DFT results

Al2PSb (space group R3m), -0.8% biaxial strain in the (11-20) plane; PET-OMAD-S (machine-learned potential) (remark: without LO-TO splitting); highest-frequency Γ mode without LO–TO splitting: 417 cm⁻¹
HfZr2SnO8 (space group Amm2); GGA-PBEsol; m_e*: 0.53 mₑ
LaZn3Si2 (space group P6/mmm), P63/m symmetry prior to optimization; GGA-PBEsol; mean atomic volume: 17.6 Å^3/atom
MnSe2 (space group Pa-3), +3% biaxial strain in the (001) plane; GGA-PBEsol (remark: not the ground state; doubtful); elastic strain energy: 26.92 meV atom⁻¹
Cs2PbGeI6 (space group P4/mmm); GGA-PBE; m_e*: 0.18 mₑ
YMn4Ga8 (space group I4/mmm); GGA-PBE; lattice parameter a: 8.797 Å; cell parameter along the c axis: 5.212 Å
Cs5RbBr6 (space group P2/m), ε_[100] = -2.4%, uniaxial; HSE06+D3(BJ); computed bandgap: 5.35 eV
AgCuGeSe3 (space group Cm); SevenNet-l3i5 (machine-learned potential); ΔE_f: -0.22 eV atom⁻¹
LaAu2Si2 (space group I4/mmm), biaxially strained by -1% in the (001) plane; GGA-PBEsol; mean atomic volume: 18.8 Å^3/atom; vs lab value: unstrained LaAu2Si2 (I4/mmm): volume = 19.15 Å³/atom (diffraction)
VZn3 (space group Pm-3m); rSCAN; computed bandgap: 0.00 eV
Heusler Ni2MnSn (space group Fm-3m), -1.6% biaxial strain in the (111) plane; LDA; D(E) averaged from about 0.2 eV below to about 0.2 eV above E_F: 0.693 states/eV per atom; avg. Fermi velocity v_F: 4.016 10⁵ m/s; spin polarization near E_F: -30.87 %; maximum site-projected spin moment: 3.161 μB; elastic strain energy: 7.217 meV atom⁻¹; avg. in-plane stress (+ = tension): -5.526 GPa
Ta2S5 (space group Pbam), P = 3 GPa; HSE; computed bandgap: 1.07 eV
PbCd5Se6 (space group P3m1); revPBE (remark: doubtful); hole effective mass m_h* harmonically averaged over directions: 2.724 mₑ
SnPtSe4, sheet, in-plane strain: +3%, biaxial; GGA-PBE; computed bandgap: 1.01 eV
Ti4Si3Ge (space group P2/m), biaxially strained by +2.4% in the (001) plane; PW91; computed bandgap: 0.00 eV
WMo3Se8 (space group P-6m2); r²SCAN+rVV10; mean atomic volume: 20.7 Å^3/atom